First-principles data

BaSr2Ti3O9 (space group P-3m1, trigonal) was studied in DFT-HSE06, where its theoretical band gap equals 3.22 eV.
Within EAM (force field), the (11-20) surface of hcp Ru (space group P63/mmc, hexagonal) (4.1 Å film) is found to have a surface energy of 3.14 J/m2.
A neutral vacant C site in Hf2NbCN2 (space group P3m1, trigonal) (24-atom cell, from the pure elements) was studied in DFT-PBEsol, where its formation energy equals 1.56 eV.
The (010) surface of CaAg (space group Cmcm, orthorhombic) (22.8 Å film) was studied in DFT-PBE (remark: doubtful), where its surface energy equals 0.57 J/m2.
Experiment gives CrCl3 (R-3) an optical gap of 1.76 eV (single crystal, low-temperature absorbance). Within DFT-HSE06, rhombohedral CrCl3 is found to have a theoretical band gap of 3.86 eV.
Within DFT (LDA), the (101) surface of Hf2Si (space group I4/mcm, tetragonal) (4.0 Å film) is found to have a theoretical band gap of 0.00 eV.
Within MACE-MPA-0 (machine-learned potential), the (100) surface of MgCd2Zn3O6 (space group C2, monoclinic) (15.2 Å film) is found to have a surface energy of 0.79 J/m2.
Ga substituting for Cd (site 6 of 6) in Cd3SSeTe (space group P3m1) (1 in 18) was studied in DFT-PBEsol, where its substitution energy equals 0.83 eV.
NiAs-type SnCu (space group P63/mmc) was studied in DFT-r2SCAN, where its formation energy equals 0.01 eV/atom.
A nanosheet of TaSnSe4 (space group C2/m, monoclinic) (1 layer) was studied in PBE+D3(BJ), where its mean distance to the nearest neighbour equals 2.640 Å, its height between the outermost atoms equals 3.457 Å, its lattice constant a equals 3.619 Å and its lattice constant b equals 12.98 Å.
The neutral O self-interstitial in cuprite (Cu2O) (24-atom cell) was studied in revPBE+D3(BJ) (remark: doubtful: the moment doesn't fit the electron count, so bands are partly filled on this k-mesh), where its net spin moment of the cell equals 1.893 μB and its largest spin moment on one atom equals 0.422 μB.
Within TPSS, Y2InCu (space group P4/mmm, tetragonal) (remark: doubtful: it includes the strain energy of another functional's geometry) is found to have an energy of mixing from YCu and YIn in the Pm-3m structure of 61.73 meV/atom.
Within DFT-PBE, Mn substituting for Zn in ordered Mg0.5Cd0.25Zn0.25S (space group I-42m, tetragonal) (under +1.2% of biaxial strain in the (001) plane, 1 in 4) is found to have a theoretical widest gap near the Fermi level of 1.623 eV and a theoretical gap between filled and empty levels of 1.623 eV.
The (11-20) surface of AgCrTe2 (space group R3m, rhombohedral) (4.1 Å film) was studied in DFT (LDA), where its largest spin moment on one atom equals 3.431 μB.
Sn substituting for In in InAs (space group Pa-3) (1 in 16) was studied in r2SCAN+D3(BJ)+SOC (remark: doubtful: it includes the strain energy of another functional's geometry), where its substitution energy equals 0.85 eV.
The (010) surface of MoFeP (space group Pnma) (7.3 Å film) was studied in optB88-vdW (remark: doubtful: it includes the strain energy of another functional's geometry), where its surface energy equals 2.99 J/m2.